DFT results

- NdCuO2 [R-3m, No. 166]: HSE (remark: 4f levels left out) calculated E_gap 3.83 eV; vs lab value: optical gap = 3.14 eV (powder)
- Mo2SbSe2 [P21/m]: r²SCAN calculated E_gap 0.00 eV
- Li5AgO3 [C2/m, No. 12]: r²SCAN calculated E_gap 2.83 eV
- beta-lithium gallate: HSE calculated E_gap 5.12 eV; vs lab value: band gap = 5.6 eV (orthorhombic)